compound & symmetry & functional & remark & energy of formation [eV/atom] & observed \\
\hline
MgCd$_{2}$Te$_{3}$ (magnesium cadmium telluride) & I$\bar{4}$m2 & PBE+D3 & - & -0.6 & - \\
HfZrCSi & P4/mmm & r²SCAN & - & -0.5 & - \\
ordered In$_{0.25}$Ga$_{0.5}$Al$_{0.25}$P & I$\bar{4}$2m & GGA-PBEsol & - & -0.4 & - \\
Rb$_{3}$AgCl$_{4}$ (rubidium silver chloride) & Pm$\bar{3}$m & PET-OMAD-S (machine-learned potential) & - & -1.5 & - \\
ordered RuGe$_{0.5}$Si$_{0.5}$ & P4/mmm & r²SCAN & - & -0.4 & - \\
TiWRuAg intermetallic & P4mm & MACE-MPA-0 (machine-learned potential) & doubtful: it relaxed to a cell whose proportions differ from the given one's by over 8% & 0.1 & - \\
WMoN (tungsten molybdenum nitride) & I$\bar{4}$m2 & PET-OMAD-S (machine-learned potential) & - & -0.3 & - \\
ordered Hf$_{0.5}$Ti$_{0.5}$Ge & P4/mmm & DFT-LDA & - & -0.6 & - \\
Au$_{2}$PdSn intermetallic & P$\bar{6}$m2 & GGA-PBEsol & - & 0.0 & - \\
HfMoVC$_{2}$ (hafnium molybdenum vanadium carbide) & R3m & r²SCAN & - & -0.6 & - \\
half-Heusler LiMgN & - & PET-OMat-S (machine-learned potential) & - & -0.7 & - \\
B3PN2 & Imm2 & PBE+D3(BJ) & - & -0.8 & - \\
Hf3ZrN4 & Pm-3m & GGA-PBEsol & - & -2.0 & - \\
TiSb$_{2}$ (titanium antimonide) & I4/mcm & r²SCAN & doubtful: it includes the strain energy of another functional's geometry & -0.4 & - \\
PtNiAl$_{3}$ intermetallic & P3m1 & GGA-PBEsol & - & -0.8 & - \\
antiperovskite Ni$_{3}$CdC & Pm$\bar{3}$m & GGA-PBEsol & - & 0.0 & - \\
LiNiBC & P4/nmm & r²SCAN & - & 0.5 & - \\
Ge3Si & P-4m2 & GGA-PBE & - & 0.0 & - \\
zircon-type LuPO$_{4}$ & - & WC & doubtful: it includes the strain energy of another functional's geometry & -3.0 & formation enthalpy -1956 kJ/mol (powder, 298.15 K, oxide-melt solution calorimetry) \\
ordered Mg$_{0.5}$Zn$_{0.5}$Se & P3m1 & GGA-PBEsol & - & -0.9 & - \\
ZrTi$_{2}$N$_{3}$ (zirconium titanium nitride) & I4/mmm & PET-OMAD-S (machine-learned potential) & - & -1.9 & - \\
Ni$_{3}$Pb$_{2}$O$_{2}$ (nickel lead oxide) & R$\bar{3}$m & DFT-LDA & doubtful: it includes the strain energy of another functional's geometry & -0.5 & - \\
chalcopyrite NaPN$_{2}$ & - & GGA-PBEsol & - & -0.8 & - \\
KO$_{3}$Br & R3m & GGA-PBEsol & - & -0.8 & formation enthalpy -360.2 kJ/mol (298 K) \\